We ran hybrid DFT (HSE06) on BiAlO3 (Pcca) and found that its theoretical smallest direct gap is 3.559 eV.
When Y2PbTe4 (C2/m) is calculated with DFT (r2SCAN), the theoretical smallest direct gap is 1.272 eV.
As measured, bulk CdZnSe2 (alloy, F-43m) has a band gap of 2.1 eV (experimental value quoted from Adachi's 2009 compilation). When a CdZnSe2(11-20) slab (R3m) (4.1 Å thick layer) is calculated with DFT (r2SCAN), the theoretical smallest direct gap is 2.507 eV.
We ran r2SCAN+D3(BJ)+SOC on a SnGe2(001) slab (I4_1/amd) (H-terminated 9.0 Å slab) and found that its theoretical smallest direct gap is 0.948 eV.
We ran MVS on a LiSrBi(100) slab (P4/nmm) (4.8 Å thick layer) and found that its theoretical smallest direct gap is 1.234 eV.
We ran sX-LDA on an AgCuAl2S4(100) slab (I-42m) (13.3 Å thick layer) and found that its theoretical smallest direct gap is 1.539 eV.
When SrCa2Te3 (Immm) is calculated with HSE12+SOC, the theoretical smallest direct gap is 3.102 eV.
When a freestanding sheet of TiSnPt2Se8 (Cm) (N = 2 layers) is calculated with optB88-vdW, the theoretical smallest direct gap is 0.548 eV.